CaTi2O4-type MgAl2O4
functional: HSE06
electronic part of the relative permittivity (εel): 3.08
refractive index: 1.75
n_max − n_min: 0.025
below-gap reflectance: 0.075
electronic polarizability: 5.82 Å³ per formula unit
experimental value: MgAl2O4 (Fd-3m): electronic permittivity = 3 (from n squared); MgAl2O4 (spinel, Fd-3m): refractive index = 1.715 (at 589 nm)

Pb4(CO3)Cl6·H2O in P21/m
functional: HSE06
electronic part of the relative permittivity (εel): 4.25
refractive index: 2.06
n_max − n_min: 0.073
below-gap reflectance: 0.120
electronic polarizability: 39.2 Å³ per formula unit

LiDySe2 in R-3m
functional: r²SCAN
electronic part of the relative permittivity (εel): 6.09
vibrational part of the static dielectric constant: 13.1
refractive index: 2.47
n_max − n_min: 0.230
below-gap reflectance: 0.179
electronic polarizability: 13.9 Å³ per formula unit

C4H6O6Zn in P21/c
functional: HSE06
electronic part of the relative permittivity (εel): 2.73
refractive index: 1.65
n_max − n_min: 0.170
below-gap reflectance: 0.061
electronic polarizability: 12.9 Å³ per formula unit

NaAlMo2O8 in C2/c
functional: HSE06
electronic part of the relative permittivity (εel): 3.04
refractive index: 1.74
n_max − n_min: 0.026
below-gap reflectance: 0.074
electronic polarizability: 16.2 Å³ per formula unit

BaMgF4 in Cmcm
functional: r²SCAN
remark: has imaginary modes
electronic part of the relative permittivity (εel): 2.26
refractive index: 1.50
n_max − n_min: 0.026
below-gap reflectance: 0.040
electronic polarizability: 6.02 Å³ per formula unit
highest infrared-active longitudinal optical mode frequency: 611 cm⁻¹
experimental value: BaMgF4 (Cmc21): refractive index = 1.4604 (single crystal, middle principal value)

NaSCN in Pnma
functional: r²SCAN
electronic part of the relative permittivity (εel): 2.66
vibrational part of the static dielectric constant: 2.08
refractive index: 1.63
n_max − n_min: 0.245
below-gap reflectance: 0.058
electronic polarizability: 6.41 Å³ per formula unit

LiBa4CuO4(CO3)2 in I-42m
functional: HSE06
electronic part of the relative permittivity (εel): 3.44
refractive index: 1.86
n_max − n_min: 0.077
below-gap reflectance: 0.090
electronic polarizability: 27.1 Å³ per formula unit

rhombohedral LaFeO3
functional: r2SCAN+U and HSE06
remark: has imaginary modes
electronic part of the relative permittivity (εel): 5.26
vibrational part of the static dielectric constant: 38.7
refractive index: 2.29
n_max − n_min: 0.067
below-gap reflectance: 0.154
electronic polarizability: 8.52 Å³ per formula unit

SrSO3 in P21/m
functional: r²SCAN
electronic part of the relative permittivity (εel): 2.98
vibrational part of the static dielectric constant: 5.56
refractive index: 1.73
n_max − n_min: 0.071
below-gap reflectance: 0.071
electronic polarizability: 6.71 Å³ per formula unit

KTlO in C2/m
functional: r²SCAN
electronic part of the relative permittivity (εel): 4.62
vibrational part of the static dielectric constant: 4.94
refractive index: 2.15
n_max − n_min: 0.256
below-gap reflectance: 0.133
electronic polarizability: 9.18 Å³ per formula unit

TeO2 in C2
functional: HSE06
electronic part of the relative permittivity (εel): 4.26
refractive index: 2.07
n_max − n_min: 0.356
below-gap reflectance: 0.121
electronic polarizability: 5.94 Å³ per formula unit
experimental value: TeO2 (P41212): refractive index = 2.35; TeO2 (alpha, tetragonal paratellurite, P41212): electronic permittivity = 5.38 (single crystal, along c, 300 K, FT-IR reflectance); TeO2 (tellurite, Pbca): size of the birefringence = 0.35 (single crystal, at 671 nm)